| compound | symmetry | measured | method | remark | result |
|---|---|---|---|---|---|
| TeO3 | R-3c | - | AFQMC on cohesion (with the RPA's size correction) | - | AFQMC cohesive energy 3.56 eV atom⁻¹; correlation share of E_coh 70 % |
| BeSiO3 | R-3c | - | DFT-r2SCAN | - | ΔEf -2.75 eV atom⁻¹ |
| ZrNbAlC | #164 | - | DFT-r2SCAN | - | density ρ 5.82 g cm⁻³; energy above the lowest-energy combination of other phases 72 meV/atom; crystal binding energy relative to isolated atoms 6.48 eV atom⁻¹; density of states at the Fermi level 0.34 per eV per atom |
| TbMnCrO6 | Cmcm | - | r2SCAN+U | 4f moments left out | maximum local magnetic moment 2.49 μ_B; μ0M 0.00 T; energy gain of the FM state over the most stable alternative spin configuration -13 meV per magnetic atom |
| ordered Mg0.5Cd0.5As2 | #22 | - | DFT-r2SCAN | - | volume per atom 24.8 Å³ per atom |
| potassium ferrite (KFeO2) | #182 | KFeO2 (Pbca): volume = 15.55 Å³/atom (diffraction) | r2SCAN+U | - | volume per atom 19.0 Å³ per atom |
| CaBePF | #129 | - | diffusion Monte Carlo on cohesion (with LDA's fixed nodes, against r2SCAN) | - | diffusion Monte Carlo correction to the cohesive energy -0.28 eV atom⁻¹ |
| Tl3NbO4 | #44 | - | DFT-HSE06 | - | ΔEf -1.59 eV atom⁻¹ |